{"formula": "BaCu4As2", "sg": "R-3m", "xc": "DFT (PBEsol)", "volume [Å³/atom]": 17.3, "observed": "volume 18.09 Å³/atom (diffraction)"}
{"formula": "silver perrhenate", "sg": "I4_1/a", "xc": "TASK", "theoretical band gap [eV]": 2.54}
{"formula": "Sr2PdGa", "sg": "R3m", "xc": "optB86b-vdW", "formation energy [eV/atom]": -0.54}
{"formula": "Ca2Al7", "sg": "R-3m", "xc": "DFT-LDA", "formation energy [eV/atom]": -0.23}
{"formula": "α-niobium dioxide", "xc": "hybrid DFT (HSE06)", "theoretical least direct gap [eV]": 1.64, "theoretical band gap with spin-orbit coupling [eV]": 1.50, "observed": "band gap 0.88 eV"}
{"formula": "scheelite gadolinium tantalate", "xc": "DFT (r2SCAN)", "lowest optical vibration at Γ [cm⁻¹]": 75}
{"formula": "Al5As3S3(0 1 0) surface", "sg": "Pmm2", "xc": "r2SCAN+rVV10", "remark": "from the mean of two faces 1.1 eV apart; a learned potential puts a cut that couldn't be used 0.11 J/m² lower", "semilocal electron affinity [eV]": 4.12, "semilocal ionisation energy [eV]": 5.90}
{"formula": "Sr2Pt7AlAs3", "sg": "I-4m2", "xc": "DFT (PBEsol)", "bulk modulus [GPa]": 142}
{"formula": "chalcopyrite ZnGeP2", "sg": "I-42d", "xc": "r2SCAN+rVV10", "formation energy [eV/atom]": -0.28, "observed": "formation enthalpy -96.7 kJ/mol, or -0.251 eV/atom"}
{"formula": "Ca3TlBi2", "sg": "Immm", "xc": "r2SCAN+rVV10", "volume [Å³/atom]": 31.2}
{"formula": "orthorhombic dicalcium stannide", "xc": "DFT (r2SCAN)", "density [g/cm³]": 3.45, "energy above competing phases [meV/atom]": -64, "cohesive energy [eV/atom]": 3.23, "observed": "density 3.47 g/cm³ (single crystal, 273 K)"}
{"formula": "Ga2Ti7O6(2 0 -1) surface", "sg": "C2/m", "xc": "DFT (r2SCAN)", "remark": "on the O side of (20−1), C next to Ti, H to Ga and Ti", "energy of CH4's fragments side by side in r2SCAN [eV]": 0.05}